* C₁₀H₉NO₂ (space group P2₁), 2 GPa: r2SCAN+D3(BJ) min. optical phonon freq. at Γ (imag. as negative) 48.82 cm⁻¹
* CdHgSSe (space group R3m): PBEsol formation enthalpy -0.4 eV per atom
* Co₂AsO₆ (space group P3̄1m): PET-OMat-S (machine-learned potential) G_VRH 112.7 GPa, Young's modulus (Voigt–Reuss–Hill average) 286.1 GPa, elastic stiffness c11 359.7 GPa, elastic stiffness c12 133.0 GPa, elastic stiffness c13 141.5 GPa, elastic stiffness c33 310.5 GPa
* HgAl4As4Se (space group R3m): SCAN (remark: doubtful: it includes the strain energy of another functional's geometry) formation enthalpy -0.5 eV per atom
* TiCo (space group Pm3̄m): r2SCAN total magnetic moment per atom 0.4 μ_B/atom
* C₂H₆Cl₅TaTe (space group Cmc2₁), 4 GPa: HSE06+D3(BJ) (remark: doubtful) CBM effective mass 1.75 m_0
* Rb₂K₂AgAuP₂ (space group Pm): PET-MAD-S 1.6 (machine-learned potential) cell volume per atom 30 Å3/atom
* Li₈Pb (space group I4/mmm): PBEsol formation enthalpy -0.2 eV per atom
* La₅Cu₄Al (space group P4/mmm): HSE06 (remark: doubtful) N(E) within ~0.2 eV of EF 0.527 states/eV per atom
* Mo₂VS₃Se₃ (space group Cm): BEEF-vdW N(E) within ~0.2 eV of EF 0.426 states/eV per atom
* Pb₂SnS₃ (space group Immm), initially of Imm2 symmetry: RPA@r2SCAN (remark: doubtful: it includes the strain energy of another functional's geometry) E − E(Immm) 0.11 meV per atom
* CdHg₂Zn₂S₅ (space group C222₁): PET-OMAD-S (machine-learned potential) formation enthalpy -0.5 eV per atom
* TaRuCoGa (space group F4̄3m), +2% biaxial strain in (111), no Poisson relaxation: LDA computed VBM–CBM gap 0.0 eV
* Au₃AgSn₃ (space group Cm): PBEsol formation enthalpy -0.1 eV per atom
* K₂TaAlO₆ (space group Fm3̄m), -4.5% [001] uniaxial strain, lateral dimensions fixed: r2SCAN average nearest-neighbour interatomic distance 2.040 Å, shortest K nearest-neighbour distance 2.700 Å, maximum distance from K to its first-shell neighbors 2.762 Å
* Mg₃Cd₂Zn₃Se₈ (space group Cm), 12 GPa: PBEsol cell volume per atom 22 Å3/atom
* AlBiSe (space group Pnma): PET-OMat-S (machine-learned potential) min. optical phonon freq. at Γ (imag. as negative) 24.36 cm⁻¹
* Co (space group Pm-3n): r2SCAN incompressibility 215 GPa [experiment: Co (P63/mmc): bulk modulus 191 GPa]
* LuCuO₂ (space group P6₃/mmc): PBEsol cell volume per atom 14 Å3/atom
* Sn2TeO5 (space group P-421c): r2SCAN CBM effective mass 2.52 m_0
* Zr2Ru3IrSi2Ge (space group Amm2): WC computed VBM–CBM gap 0.0 eV
* Ba2IrO6 (space group Fm-3m), +3% biaxial strain in the (110) plane: PBEsol N(E) within ~0.2 eV of EF 0.602 states/eV per atom, E_strain 7.848 meV per atom, half-trace of the in-plane stress tensor (compression negative) 2.764 GPa
* RbAgC₂ (space group P4/mmm): r2SCAN cell volume per atom 27 Å3/atom
* C₁₀H₆Tl₂F₄N₄ (space group C2/m), 1 GPa: r2SCAN+D3(BJ) (remark: doubtful) orientationally averaged effective hole mass (harmonic average) 2.279 m_0
* TlInCdGeS₄ (space group I222): PET-MAD-S 1.6 (machine-learned potential) formation enthalpy -0.6 eV per atom
* MgHg5SeTe5 (space group P3m1), -2.25% uniaxial strain along [1-100]: PBEsol n at 193 nm 1.319, optical extinction coefficient at a wavelength of 193 nm 2.120
* Bi₂Sb₂Se₃Te₃ (space group P2/m): PET-OMAD-S (machine-learned potential) (remark: doubtful: it includes the strain energy of another functional's geometry) formation enthalpy -0.2 eV per atom
* Sr₂IrPtSi₂ (space group P4̄m2): HSE06 (remark: doubtful: it includes the strain energy of another functional's geometry) formation enthalpy -0.8 eV per atom
* Hf2VSe4Te2 (space group C2/m): rev-vdW-DF2 N(E) within ~0.2 eV of EF 0.566 states/eV per atom, spin polarization P close to the Fermi level 69.43 %, maximum spin magnetic moment on a single atom 1.410 μ_B
* MnAg₃ (space group I4/mmm): r2SCAN (remark: not the ground state; without LO-TO splitting) highest phonon wavenumber at q = 0 (without LO–TO splitting) 178 cm⁻¹
* antifluorite Li2S (space group Fm-3m): PBE0 computed direct band gap 6.157 eV
* C₃F₅AuClN (space group P2₁/m): optB88-vdW (remark: doubtful) orientationally averaged effective hole mass (harmonic average) 5.904 m_0